Simulation summary

## HP-bismuth sesquioxide [P31c]
MACE-MPA-0+D3(BJ) (machine-learned potential) results
cell volume per atom: 15.9 Å³/atom
measured: Bi2O3 (P-421c): volume 16.91 Å³/atom (diffraction)

## MnAu6Ag2 [C2/m], -2.4% biaxial strain in the (100) plane
DFT-PBEsol results
cell volume per atom: 16.4 Å³/atom

## ordered Ta0.5Nb0.5W3 [P4/mmm], +3% biaxial strain in the (001) plane
DFT-r2SCAN results
cell volume per atom: 17.0 Å³/atom

## cubic perovskite sodium metaniobate
DFT-HSE06 results
cell volume per atom: 12.2 Å³/atom
measured: volume 12.24 Å³/atom (diffraction)

## Au7Zn2 [P-31m]
SevenNet-l3i5 (machine-learned potential) results
cell volume per atom: 17.4 Å³/atom

## ordered Nb3As0.75P0.25 [Fm-3]
DFT-PBEsol results
cell volume per atom: 16.2 Å³/atom

## Li2Cu2O3 [I4_1/amd]
MACE-MPA-0 (machine-learned potential) results
cell volume per atom: 12.4 Å³/atom

## L12 Cu3Au
DFT-r2SCAN results
cell volume per atom: 13.1 Å³/atom
measured: volume 13.08 Å³/atom (diffraction)